rev-vdW-DF2 run on scandium indium gallium nitride (Sc3In2GaN6) in #164 finished: calculated band gap = 1.73 eV
r2SCAN+D3(BJ) run on TaO2 in P-3m1 finished: density of states within about 0.2 eV of the Fermi level = 0.704 states/eV per atom, mean Fermi velocity = 3.099 10⁵ m/s
LDA+SOC run on francium sodium thallium fluoride (Fr2NaTlF6) in #225 finished: mean electron mass = 0.55 m_e
rVV10 run on BiAsSe3 in #160 finished: elastic constant C33 = 48.28 GPa, elastic constant C44 = 25.38 GPa, Poisson's ratio (Hill average) = 0.262
HSE06 run on GeS2 in #33, at the lattice parameters of SiS2 finished: calculated smallest direct gap = 3.507 eV
r²SCAN run on VIrSi in F-43m finished: volume = 15.6 Å³/atom
PET-OMAD-S (machine-learned potential) run on Cs2HgClBr3 in #71, +0.5% (100) biaxial strain finished: energy relative to the unstrained cell = 0.197 meV/atom, mean in-plane stress, positive in tension = 0.168 GPa
rVV10 run on TiPtS3Te in #156 (remark: without LO-TO splitting) finished: top optical phonon = 311 cm-1
r²SCAN run on copper indium gallium oxide (Cu2InGaO4) in #58 finished: lowest optical phonon at the zone centre (negative if imaginary) = 43.73 cm⁻¹, mean lattice thermal conductivity at 300 K = 14.69 W/(m K), mean lattice thermal conductivity at 300 K with a single isotope of each element = 14.94 W/(m K)
PET-OMat-S+D3(BJ) (machine-learned potential) run on chalcostibite CuSbS2 in Pnma, -2.4% biaxial strain in the (001) plane finished: volume = 19.5 Å³/atom; vs experimental value: unstrained CuSbS2 (Pnma): volume = 20.70 Å³/atom (diffraction)
MACE-MPA-0 (machine-learned potential) run on intermetallic Ta5Nb in #123 finished: energy of formation = 0.00 eV/atom
r2SCAN+SOC run on magnesium iridium rhodium silicide (Mg3Ir2RhSi3) in #189 finished: energy of formation = -0.53 eV/atom
r²SCAN run on Ag2CdGeTe4 in I-42m, on the lattice of Ag2CdSiTe4 (remark: doubtful: the gap is so narrow that the bands may be crossed or inverted) finished: calculated smallest direct gap = 0.129 eV
PBEsol run on C3Ge2Si in #44 finished: shear modulus (Hill average) = 140.0 GPa, Young's modulus (Hill average) = 333.8 GPa, Poisson's ratio (Hill average) = 0.192, longitudinal speed of sound in a polycrystal = 8.617 km/s, transverse speed of sound in a polycrystal = 5.319 km/s
r²SCAN run on cobalt silicide (Co3Si2) in #166 finished: net moment = 0.33 μB/atom
HSE06 run on Ti2Pt2Ag2InAl in #115 finished: calculated band gap = 0.00 eV
r2SCAN+D3(BJ)-ATM run on rubidium thallium sulfide (RbTlS) in #160 finished: energy of formation = -0.90 eV/atom
HSE06 run on rock-salt TaC in #225, +1.6% biaxial strain parallel to (110), zero out-of-plane strain finished: calculated band gap = 0.00 eV
r²SCAN run on ordered Si0.5Sn0.5 in #44, under an applied pressure of 4 GPa finished: lattice constant a = 4.180 Å, lattice constant b = 7.200 Å, lattice constant c = 7.159 Å, density = 4.526 g/cm³, mean distance to the nearest neighbour = 2.436 Å, shortest distance from Si to its first shell of neighbours = 2.332 Å
HSE06 run on titanium vanadium silicide (TiVSi) in #129, ε_[100] = -1%, uniaxial finished: density of states within about 0.2 eV of the Fermi level = 0.415 states/eV per atom, energy relative to the unstrained cell = -0.435 meV/atom, uniaxial stress, positive in tension = 1.032 GPa
HSE06 run on indium titanium oxide (In2Ti2O7) in #12, -2% (001) biaxial strain finished: lowest optical phonon at the zone centre (negative if imaginary) = 102.1 cm⁻¹
r²SCAN run on intermetallic HfNiZn2 in #216, at the lattice parameters of HfPdZn2 finished: net moment = 0.00 μB/atom
HSE06 run on Li2Sr2PSb in #187 finished: density = 3.774 g/cm³, mean distance to the nearest neighbour = 2.859 Å, lattice constant a = 4.576 Å, lattice constant c = 8.295 Å, mean distance from the Sb site to its 3 nearest neighbours = 2.642 Å
LDA run on L12 Au3Cu finished: mean Fermi velocity = 8.191 10⁵ m/s
PBEsol run on CdHgTeSe in Cm finished: volume = 31.3 Å³/atom
PBEsol run on In4AlP3Sb2 in #44, under an applied pressure of 4 GPa (remark: without LO-TO splitting) finished: top optical phonon = 397 cm-1
PET-OMat-S (machine-learned potential) run on La4N2S2Se in C2/m finished: volume = 26.0 Å³/atom
optPBE-vdW run on ordered Si2.5Ge1.5C in #160, under an applied pressure of 6 GPa finished: volume = 16.1 Å³/atom
r²SCAN run on Au2CdGeSe2S2 in #1 finished: volume = 25.1 Å³/atom
r²SCAN run on intermetallic Au3Ag2In in #187 finished: volume = 18.3 Å³/atom
WC run on ordered HgTe0.75S0.25 in #215 finished: energy of mixing from HgTe and HgS in the F-43m structure = 25.60 meV/atom
OFR2 run on TaZrCrRu in P4mm finished: energy of formation = -0.25 eV/atom